Simulation summary

We ran hybrid DFT (HSE06) on Ga<sub>2</sub>SnTe [I-42d] and found that its B (HSE06) is 44.1 GPa, its HSE06 shear modulus G is 27 GPa and its E (HSE06) is 67 GPa.
When NdScO3 [Pnma] is calculated with hybrid DFT (HSE06), the B (HSE06) is 174 GPa, the HSE06 shear modulus G is 90 GPa and the E (HSE06) is 229 GPa.
When Cu2GaBO4 [I-4] is calculated with hybrid DFT (HSE06), the B (HSE06) is 164 GPa, the HSE06 shear modulus G is 38 GPa and the E (HSE06) is 106 GPa.
We ran hybrid DFT (HSE06) on AlBaN<sub>7</sub>O<sub>2</sub>Si<sub>5</sub> [P1] and found that its B (HSE06) is 163.2 GPa, its HSE06 shear modulus G is 92 GPa and its E (HSE06) is 231 GPa.
We ran hybrid DFT (HSE06) on Ba<sub>3</sub>Cl<sub>2</sub>In<sub>2</sub>O<sub>5</sub> [I4/mmm] and found that its B (HSE06) is 65.3 GPa, its HSE06 shear modulus G is 34 GPa and its E (HSE06) is 87 GPa.
We ran hybrid DFT (HSE06) on Sr3BiN [Pm-3m] and found that its B (HSE06) is 47.1 GPa, its HSE06 shear modulus G is 40 GPa and its E (HSE06) is 93 GPa.
We ran hybrid DFT (HSE06) on tetragonal O<sub>4</sub>TiZn<sub>2</sub> and found that its B (HSE06) is 177 GPa, its HSE06 shear modulus G is 69 GPa and its E (HSE06) is 184 GPa. Experimentally, O4TiZn2 (alloy, Fd-3m) has a bulk modulus of 162 GPa (synchrotron XRD in a diamond-anvil cell).
When B20 OsSi is calculated with hybrid DFT (HSE06), the B (HSE06) is 247 GPa, the HSE06 shear modulus G is 105 GPa and the E (HSE06) is 276 GPa.
When Gd2Zn(SO4)2(TeO3)2 [P-1] is calculated with hybrid DFT (HSE06), the B (HSE06) is 46 GPa, the HSE06 shear modulus G is 24 GPa and the E (HSE06) is 62 GPa.
When double perovskite Ba<sub>2</sub>O<sub>6</sub>SbSc is calculated with hybrid DFT (HSE06), the B (HSE06) is 154.6 GPa, the HSE06 shear modulus G is 100 GPa and the E (HSE06) is 247 GPa.
We ran HSE06+D3 on chalcopyrite AgGaS<sub>2</sub> [I-42d] and found that its B (HSE06) is 73 GPa, its HSE06 shear modulus G is 20 GPa, its E (HSE06) is 56 GPa, its average sound speed v<sub>avg</sub> is 2.318 km/s and its minimum shear modulus is 12.3 GPa. As measured, AgGaS2 (I-42d) has a bulk modulus of 67 GPa (chalcopyrite), a shear modulus of 19 GPa and a Young's modulus of 52 GPa.
We ran hybrid DFT (HSE06) on BiGd<sub>2</sub>O<sub>2</sub> [I4/mmm] and found that its B (HSE06) is 72.3 GPa, its HSE06 shear modulus G is 35 GPa and its E (HSE06) is 91 GPa.